hafnium tungsten nitride HfWN2 [#187], ε_biax = +2.4% in the (0001) plane by PBE -> cell parameter a 3.037 Å, c-axis length 5.622 Å, mass per unit volume 14.44 g/cc, mean NN distance 2.214 Å, minimum first-shell distance around W 2.180 Å, distance from W to its farthest first-shell neighbor 2.180 Å
GeBi2Sb2S7 [#164] by LDA -> cell volume per atom 22.7 Å^3/atom
SiGe [I-4m2] by LDA -> cell volume per atom 16.3 Å^3/atom
B3Al2P3As2 [#44] by r2SCAN -> cell volume per atom 15.8 Å^3/atom
cubic perovskite lead(II) zirconate, initial space group: Pm-3m by HSE06 -> calculated bandgap energy 3.49 eV
Cu-In-Sn compound Cu6InSn [#123] by PBE+D3(BJ) -> cell volume per atom 14.1 Å^3/atom
silver thallium telluride AgTlTe2 [#119] by SevenNet-l3i5 (machine-learned potential) -> E_f -0.05 eV atom⁻¹; vs experiment: formation enthalpy = -71.51 kJ/mol (298 K, EMF)
wurtzite lithium chloride by PBEsol (remark: without LO-TO splitting) -> ω_max(Γ) 368 cm^-1; vs experiment: LiCl (Fm-3m): highest zone-centre phonon = 201 cm⁻¹ (film, far-infrared transmission)
Th-Zn compound ThZn2 [#191] by LAK -> calculated bandgap energy 0.00 eV
manganese cobalt gallium germanide Mn3Co6Ga2Ge [#164] by LDA -> net magnetization 1.09 μB per atom
Mg2GeO4 (magnesium orthogermanate) [#164] by HSE06@PBE -> calculated smallest direct gap 5.411 eV; vs experiment: Mg2GeO4 (spinel, Fd-3m): optical gap = 5.1 eV (film, spectroscopic ellipsometry)
chromium silver oxide Cr2Ag5O6 [#162] by r2SCAN -> max. atomic spin moment ms 2.680 μ_B
Ag-Cu-In-Sn compound Ag2Cu3InSn2 [#6], [001], [010] shear strain component = +1.5% by PET-MAD-S 1.6 (machine-learned potential) -> strain energy 0.280 meV/atom, shear stress component 0.339 GPa
niobium titanium tungsten nitride NbTi2W3N6 [#156] by SCAN -> cell volume per atom 10.0 Å^3/atom
Li-Pb-In compound Li2PbIn [#139] by PBE -> cell volume per atom 21.3 Å^3/atom
BaCaFe2O6 [P4/mmm], no spin by RPBE -> density of electronic states g(E) within roughly 0.2 eV on either side of the Fermi level 1.428 states/eV per atom